[PBE+D3(BJ)] NiSe in P4/nmm, sheet, 2 layers: average DOS within approximately ±0.2 eV of the Fermi level = 1.222 states/eV per atom
[GGA-PBE] BeZn3S4 in P-43m: formation energy = -0.85 eV per atom
[PBEsol0] SiGe in P-6m2, (11-20) surface, 5.9 Å film, hydrogen-capped: theoretical Eg^dir = 3.904 eV
[GGA-PBEsol] tetragonal BeZn3O4 in I-42m, neutral Be vacancy (VBe), 32-atom cell: average outward displacement of the defect's nearest neighbors = 0.234 angstrom, largest displacement magnitude among host-lattice atoms = 0.235 angstrom
[GGA-PBEsol] orthorhombic Li4AlTaO6 in Amm2, (010)-oriented surface, 15.5 Å film: ionization potential = 5.10 eV
[PET-MAD-S 1.6 (machine-learned potential)] trigonal Al3PAs2 in P3m1: V/N = 22.1 A^3/atom
[GGA-PBE] rhombohedral Hf4WC5 in R-3m: average DOS within approximately ±0.4 eV of the Fermi level = 0.208 states/eV per atom
[r²SCAN] tetragonal SrPd2P2 in I4/mmm, (100)-oriented surface, 8.4 Å film: workfunction = 3.71 eV
[PBEsol+U] Mn2TiSnO6 in R3: theoretical largest energy gap near the Fermi level = 1.847 eV, theoretical HOMO-LUMO energy gap ΔEHL = 1.847 eV
[GGA-PBE] B27 TiSi, (100)-oriented surface, 6.5 Å film (remark: doubtful): average DOS within approximately ±0.2 eV of the Fermi level = 0.594 states/eV per atom
[DFT-LDA] rhombohedral GeSb2Se4 in R3m, freestanding sheet, 2 layers (remark: doubtful): workfunction = 4.76 eV
[GGA-PBEsol] Sc3GaInN5 in Fmm2 (remark: doubtful): harmonic mean of the directional hole effective masses = 0.323 m_e
[GGA-PBEsol] delta-TiN, neutral O interstitial defect (O_i), 32-atom cell, N-rich (remark: doubtful: it includes the strain energy of another functional's geometry): ΔEf = 1.80 eV
[GGA-PBE] rhombohedral HfNbW2C3 in R3m, (11-20)-oriented surface, 7.9 Å film: average nearest-neighbor distance ⟨dNN⟩ = 2.091 angstrom, film thickness measured between the outermost atomic centers = 6.420 angstrom, minimum atomic pair distance r_min = 2.006 angstrom
[DFT-LDA] trigonal AgSb2AlSe5 in P3m1, freestanding sheet, 1 layer (remark: doubtful): workfunction = 4.35 eV
[PBE+D3(BJ)] rhombohedral Li5Sn2 in R-3m, neutral Sn vacancy (VSn), 28-atom cell: average DOS within approximately ±0.4 eV of the Fermi level = 0.228 states/eV per atom
[GGA-PBEsol] hexagonal ScHf5 in P-62m, (10-10)-oriented surface, 19.1 Å film: average nearest-neighbor distance ⟨dNN⟩ = 3.043 angstrom, film thickness measured between the outermost atomic centers = 17.16 angstrom, minimum atomic pair distance r_min = 2.981 angstrom
[DFT-LDA] tetragonal CuSnO2 in P4mm, freestanding sheet, 3 layers: cleaving energy = 0.52 J/m2
[HSE06@PBE] monoclinic InGa2N3 in Cm, (010)-oriented surface, 10.0 Å film: electron affinity (EA) = 4.31 eV
[GGA-PBEsol] otavite (CdCO3): V/N = 11.5 A^3/atom; vs observed: volume 11.39 Å³/atom (diffraction)
[GGA-PBEsol] α-GeTe: formation energy = -0.11 eV per atom; vs observed: formation enthalpy -33.5 kJ/mol
[GGA-PBE] tetragonal SiO2 in I-4: theoretical electronic band gap = 5.64 eV; vs observed: SiO2 (phase not stated): band gap 9.0 eV (300 K)
[HSE03] tetradymite-type Sb2SeTe2 in R-3m, freestanding sheet, 3 layers: theoretical electronic band gap = 0.38 eV; vs observed: bulk Sb2SeTe2 (R-3m): band gap 0.34 eV (296 K, optical transmission)
[DFT-LDA] tetragonal MoGeSi in I4mm, (100)-oriented surface, 11.4 Å film: workfunction = 5.00 eV